| crystal | symmetry | system | functional | remark | result | experimental value |
|---|---|---|---|---|---|---|
| ordered In0.5Al0.5P0.25Sb0.75 | P3m1 | - | PBEsol | - | heat of formation -0.1 eV per atom | - |
| Pb3SnSe4 | P4/mmm | +1.6% strain applied along the [110] axis | HSE06 | doubtful: it includes the strain energy of another functional's geometry | strain energy per atom 5.847 meV atom⁻¹ | - |
| ordered Hf0.5Ti0.5Ge | R-3m | - | PET-OMAD-S (machine-learned potential) | - | isotropic shear modulus μ (Hill approximation) 52.46 GPa; Hill Young's modulus E_H 136.6 GPa; elastic stiffness constant C11 183.0 GPa; elastic stiffness constant C12 65.64 GPa; elastic stiffness constant C13 96.78 GPa; elastic stiffness constant C33 151.7 GPa | - |
| TiNbN2 | P-6m2 | - | PBE | - | lowest zone-center optical phonon frequency (negative if imaginary) 189.8 cm^-1 | - |
| ordered WGe0.5Si1.5 | I4_1md | - | MACE-MPA-0 (machine-learned potential) | - | bulk elastic modulus 270 GPa | - |
| titanium orthosilicate | I4_1md | (100) plane strained biaxially by +0.75% | PBE | - | volume per atom 9 A^3/atom | - |
| tantalum arsenide | P6_3/mmc | - | PW91 | - | electronic DOS in a window of about ±0.2 eV centered on the Fermi energy 0.314 states/eV per atom; mean magnitude of the group velocity on the Fermi surface 3.474 10⁵ m/s | - |
| PbSi4C5 | R3m | - | GFN1-xTB (tight binding) | - | hole effective mass (harmonic mean over directions) 1.557 mₑ | - |
| ordered Ta0.5Nb0.5N | Pmm2 | Pmm2 configuration, 17% heteroatomic pairs | PBE | - | heat of formation -1.2 eV per atom | - |
| V2CO | R-3m | (0001) plane strained biaxially by -1.5% | PBE | - | electronic DOS in a window of about ±0.2 eV centered on the Fermi energy 0.550 states/eV per atom; mean magnitude of the group velocity on the Fermi surface 3.902 10⁵ m/s; strain energy per atom 6.379 meV atom⁻¹; mean in-plane normal stress in the tension-positive convention -7.504 GPa | - |
| AgIn3 | Cmmm | - | TPSS | doubtful: it includes the strain energy of another functional's geometry | heat of formation 0.0 eV per atom | - |
| TiMoTe4 | P-6m2 | +3% equibiaxial strain in (0001), other strain components zero | rev-vdW-DF2 | - | electronic DOS in a window of about ±0.2 eV centered on the Fermi energy 0.307 states/eV per atom; mean in-plane normal stress in the tension-positive convention 3.516 GPa | - |
| AgTa2Sb3 | P-4m2 | - | PBEsol | - | elastic stiffness constant C33 256.4 GPa; elastic stiffness constant C44 74.96 GPa | - |
| Al2S3 | R3 | - | revPBE | - | volume per atom 23 A^3/atom | - |
| ferroelectric orthorhombic zirconium oxide | - | +1.5% strain applied along the [001] axis | PBE | - | maximum distance from Zr to its first-shell neighbors 2.311 Å; mean transverse strain ε_trans -0.339 % | - |
| Sc5Al2P7 | C2/m | -1% biaxial strain in the (010) plane | vdW-DF-cx | - | volume per atom 18 A^3/atom | - |
| HfZrNbN3 | P3m1 | +2.4% biaxial strain in the (10-10) plane | PET-MAD-S 1.6 (machine-learned potential) | - | strain energy per atom 14.79 meV atom⁻¹; mean in-plane normal stress in the tension-positive convention 8.370 GPa | - |
| SnSi2O6 | C222 | - | LDA | - | volume per atom 16 A^3/atom | - |
| RuCoNiSi6 | Imm2 | - | r2SCAN | - | electronic DOS in a window of about ±0.2 eV centered on the Fermi energy 0.342 states/eV per atom | - |
| HgBr | I41/amd | - | r2SCAN | - | calculated band gap E_g 0.0 eV | - |
| 3C-silicon carbide | - | - | PBE0@PBE | - | calculated band gap E_g 2.9 eV | band gap = 2.2 eV (3C, bulk) |
| MoS2 | - | sheet, -0.8% uniaxial strain in its plane, at right angles to a shortest lattice vector | LDA | without LO-TO splitting | highest phonon wavenumber at q = 0 (without LO–TO splitting) 478 cm^-1 | - |
| Cu2HgTiS4 | I-42m | - | PBEsol | - | D_calc 5.321 g/cc; average nearest-neighbor distance 2.308 Å; unit-cell edge length a 5.425 Å; lattice parameter c 10.68 Å; avg. NN distance at the Ti site (4 neighbors) 2.286 Å | - |
| In3GaSe4 | P3m1 | +1% biaxial strain in the (11-20) plane | PBE+D3(BJ) | - | out-of-plane strain normal to (11-20) -0.459 % | - |
| BiFeO3 | P4mm | -0.8% biaxial strain in the (001) plane | LDA+U | doubtful | hole effective mass (harmonic mean over directions) 1.254 mₑ | - |
| HfSSe | - | sheet | r2SCAN | doubtful | E_vac − E_VBM 6.1 eV | - |
| ordered Sn0.5Ge0.25Si0.25O2 | Imm2 | - | HSE06@PBE | - | calculated band gap E_g 3.6 eV | - |
| GaAl5N6 | P31m | (11-20) plane strained biaxially by +2% | PBE | - | calculated lowest direct bandgap 3.338 eV | - |
| spinel cobalt rhodite | - | +2% equibiaxial strain in (001), other strain components zero | mBJ | - | highest spin moment of any atom 2.762 Bohr magnetons | unstrained CoRh2O4 (cubic spinel, Fd-3m): ordered moment = 3.11 μB (for Co, 4 K, neutron powder diffraction) |
| W2Se3O | - | two-dimensional structure | PBEsol | - | conduction-band effective mass 0.76 mₑ | - |
| SnReSe4 | P2/m | - | r2SCAN | doubtful: it includes the strain energy of another functional's geometry | heat of formation -0.2 eV per atom | - |
| indium bismuthide | R-3m | - | PBEsol | - | bulk elastic modulus 50 GPa | - |